DFT results

r2SCAN predicts that SnGeSi<sub>4</sub>C<sub>4</sub> in #8 (at a pressure of 12 GPa) has a volume of 12.3 Å³ per atom. r2SCAN predicts that O3-NaScO<sub>2</sub> has a volume of 11.7 Å³ per atom. In the lab, it shows a volume of 11.77 Å³/atom (diffraction). r2SCAN predicts that LaPd3Ni2 in P6/mmm has a volume of 16.7 Å³ per atom. PBEsol gives SrIr<sub>2</sub>P<sub>2</sub> in #139 (ε_[110] = +1.5%, uniaxial) a volume of 18.3 Å³ per atom. HSE06 gives CaZn in #221 a volume of 25.4 Å³ per atom. HSE06 gives Cu<sub>3</sub>AgZn<sub>2</sub>Si<sub>2</sub>Se<sub>8</sub> in #5 a volume of 22.2 Å³ per atom. PBEsol predicts that BaSrIn<sub>4</sub>O<sub>8</sub> in #6 (at a pressure of 12 GPa) has a volume of 13.9 Å³ per atom. BEEF-vdW predicts that ordered InAs<sub>0.5</sub>P<sub>0.5</sub> in #123 has a volume of 23.1 Å³ per atom. PBEsol predicts that Sc<sub>5</sub>Co<sub>4</sub>In in #123 has a volume of 16.0 Å³ per atom. PBEsol predicts that ScPd2Ga in Cmcm has a volume of 16.1 Å³ per atom. As measured, ScPd2Ga (Fm-3m) has a volume of 15.97 Å³/atom (diffraction). PBEsol predicts that Ti<sub>6</sub>NiIn in #200 (at a pressure of 1.5 GPa) has a volume of 15.7 Å³ per atom. r2SCAN predicts that Tl<sub>2</sub>SnSeTe in #11 has a volume of 34.7 Å³ per atom.